DFT results

[DFT (PBEsol)] GaAlNSb (No. 156): energy of formation = -0.2 eV per atom
[PET-OMat-S (machine-learned potential)] Fe₄CoPdNi₂ (No. 139): lowest optical phonon at the zone centre (negative if imaginary) = 120.4 cm⁻¹
[DFT-LDA] CaMgZnSi₂ (No. 119): energy of formation = -0.3 eV per atom
[r2SCAN meta-GGA] Nb₇Pt (No. 166): density of states within about 0.4 eV of the Fermi level = 0.786 states/eV per atom
[PBEsol+SOC] YMn₂C₂ (No. 139), spin-polarized, FM: computed band gap = 0.0 eV
[HSE06 hybrid DFT] Tl₄MnSnF₁₂ (No. 166), P = 4 GPa: largest spin moment on one atom = 2.856 μB
[PBEsol+DMFT] NaCu2VS4 (P-42m), +2.4% uniaxial strain along [110]: computed band gap = 1.1 eV
[DFT (PBEsol)] Mn2IrCo2CuAl2 (Fmm2): density of states within about 0.4 eV of the Fermi level = 0.539 states/eV per atom, spin polarisation near the Fermi level = 23.37 %, largest spin moment on one atom = 3.031 μB, energy relative to the P-4m2 order with 100% unlike pairs = -10.70 meV/atom
[HISS] CdCo₃O₄ (No. 166): net moment = 0.0 μB per atom
[SevenNet-l3i5 (machine-learned potential)] ThTeF₂ (No. 59) (remark: doubtful: it relaxed to a cell whose proportions differ from the given one's by over 8%): volume = 20 Å³ per atom
[DFT (PBEsol)] Ni₂PdAl (No. 123), lattice parameters set to PdPt₂Al values: net moment = 0.2 μB per atom
[r2SCAN meta-GGA] K₂MnFCl₄ (No. 123): density = 2.425 g/cm³, mean distance to the nearest neighbour = 2.486 Å, lattice constant a = 7.074 Å, lattice constant c = 4.022 Å, mean distance from the Mn site to its 2 nearest neighbours = 2.011 Å
[DFT (PBEsol)] RbZn₄As₃ (No. 123), +1% equibiaxial strain in (001): energy relative to the unstrained cell = 1.006 meV/atom, mean in-plane stress, positive in tension = 0.827 GPa
[HSE06 hybrid DFT] lithium tetracyanoborate (LiBC₄N₄) (No. 215) (remark: doubtful): hole mass (harmonic mean over directions) = 3.435 m_e
[HSE06 hybrid DFT] silver arsenate (Ag₃AsO₄) (No. 161), -1% strain applied along the [112̄0] axis: computed smallest direct gap = 1.411 eV [experimental value: unstrained Ag3AsO4 (P-43n): band gap 1.6 eV (powder)]
[SevenNet-0 (machine-learned potential)] SrCa3MgIn3 (R-3m), R-3m order with 25% unlike pairs: energy of formation = -0.4 eV per atom